Formula & Space group & System & Functional & Remark & Result & experimental value \\
\hline
NbWS2Se2 & No. 187 & uniaxial strain ∥ [0001]: -1.5% & PBE+D3(BJ) & - & density of electronic states g(E) within roughly 0.2 eV on either side of the Fermi level 0.466 states/eV per atom; energy relative to the unstrained structure 1.168 meV atom⁻¹; uniaxial stress (tension positive) -1.153 GPa & - \\
3C-SiC & F-43m & - & revPBE & - & V/N 10.7 A^3/atom & volume 10.35 Å³/atom (diffraction) \\
PbSnSSe & No. 6 & (001) biaxial strain, ε = -2% & LDA & doubtful & effective mass of electrons 0.23 m0 & - \\
Mg2GeSiO6 & R3 & -3.6% biaxial strain in the (0001) plane & r²SCAN+D3(BJ) & - & hole conductivity effective mass (directional harmonic mean) 1.553 m0 & - \\